| formula | symmetry | case | functional | remark | result | expt. |
|---|---|---|---|---|---|---|
| copper molybdate-III | - | substitutional Re impurity at the Cu site (ReCu), 1 in 4 | WC | not the ground state | net spin magnetisation per cell 2 μ_B; largest local magnetic moment (spin contribution) 1.306 μ_B | - |
| InAlTeS2 | Cm | - | r2SCAN+D3(BJ)-ATM | - | formation energy per atom -0.81 eV atom⁻¹ | - |
| CuAl5 | Pmmm | - | DFT-r2SCAN | - | DOS within ~0.2 eV of E_F 0.336 states/eV per atom | - |
| Sr2Cu2CoO2Se2 | #139 | substitutional Mn impurity at the Cu site (MnCu), 1 in 8 | DFT-r2SCAN | - | DOS within ~0.4 eV of E_F 0.096 states/eV per atom; spin polarization around the Fermi energy -69.98 %; net spin magnetisation per cell 12.12 μ_B; largest local magnetic moment (spin contribution) 4.195 μ_B | - |
| chalcopyrite ZnSiAs2 | I-42d | - | GLLB-SC | - | calculated bandgap energy 2.00 eV | band gap 1.7 eV |
| α-copper gallium oxide | - | substitutional Zr impurity at the Cu site (ZrCu), 14.3% Zr | M06 | doubtful: the cells may be in different spin or electronic states, so their differences needn't come from the stated change | calculated largest energy gap near the Fermi level 1.535 eV; calculated E_gap (HOMO-LUMO) 0.535 eV | undoped CuGaO2 (R-3m): band gap 2.55 eV (powder, optical absorption) |
| silver dicyanamide | #62 | substitutional Te impurity at the Ag site (TeAg), 1 in 8 | DFT (LDA) | doubtful: it includes the strain energy of another functional's geometry | ΔE_sub 1.87 eV | - |
| Li4SrBi2 | R-3m | (11-20) surface, 7.2 Å film | DFT-HSE06 | - | surface energy per unit area 0.65 J/m² | - |
| TiAl2Cl8 | C2/c | neutral Ti vacancy, 44-atom cell, from the pure elements | vdW-DF2 | doubtful: it includes the strain energy of another functional's geometry | E_form 1.56 eV | - |
| Ga4N2PAs | #6 | neutral P monovacancy (VP), 32-atom cell, from the pure elements | DFT-HSE06 | doubtful: it includes the strain energy of another functional's geometry | E_form 0.96 eV | - |
| NiSe2O5 | C2/c | neutral O vacancy (site 2 of 3), 32-atom cell | PBEsol+DMFT | - | highest long-lived on-site d-electron moment in the paramagnetic (PM) phase 1.890 μ_B; largest instantaneous d-shell moment m_inst 1.923 μ_B | - |
| NbAu3 | P4/mmm | Zn substituting for Au (next to 8 Au and 4 Nb), 1 in 24 | DFT-HSE06 | - | ΔE_sub -0.17 eV | - |
| Sr2MgIr4Sb3 | P-4m2 | - | r2SCAN+SOC | - | DOS within ~0.4 eV of E_F 0.482 states/eV per atom | - |
| YMoN3 | Pmc21 | (010) surface, 11.8 Å film | DFT-r2SCAN | - | surface energy per unit area 1.01 J/m² | - |
| In3Ga5P8 | #25 | neutral In monovacancy (VIn) (site 2 of 2), 32-atom cell, from the pure elements | DFT-HSE06 | doubtful: it includes the strain energy of another functional's geometry | E_form 4.66 eV | - |
| tetragonal hafnium oxide | - | - | B1WC | - | calculated largest energy gap near the Fermi level 6.067 eV; calculated E_gap (HOMO-LUMO) 6.067 eV | HfO2 (amorphous): band gap 5.7 eV (electron energy loss spectroscopy) |
| BaYP2O8 | #164 | substitutional S impurity at the P site (SP), 1 in 6 | MS0 | doubtful: it includes the strain energy of another functional's geometry | ΔE_sub 1.10 eV | - |
| KTaO3 | R-3 | - | DFT-PBEsol | - | formation energy per atom -2.70 eV atom⁻¹ | KTaO3 (perovskite, Pm-3m): formation enthalpy -1408 kJ/mol (powder, calorimetry) |
| 1T-vanadium diselenide | - | substitutional P impurity at the Se site (P_Se), 1 in 18 | DFT (LDA) | doubtful: it includes the strain energy of another functional's geometry | ΔE_sub 0.82 eV | - |
| vanadium monoxide | #129 | (001) facet, 17.9 Å film | DFT-PBEsol | - | average nearest-neighbor distance 1.998 Å; slab thickness d between the centres of the outermost atoms 16.58 Å; shortest nearest-neighbor distance 1.961 Å | - |
| Ba4SbBr5 | #12 | (010) facet, 4.9 Å film | DFT-r2SCAN | - | ionization potential (IP) 3.91 eV | - |
| Ba2MgS2I2 | #139 | (100) facet, 5.0 Å film | r2SCAN+rVV10+SOC | - | electron affinity 2.35 eV | - |
| Ti2VSn2S10 | #12 | - | r2SCAN+D3(BJ) | - | magnetic moment per atom 0.07 μB/atom | - |
| TaNb3Ru2 | #38 | - | DFT-PBEsol | - | calculated bandgap energy 0.00 eV | - |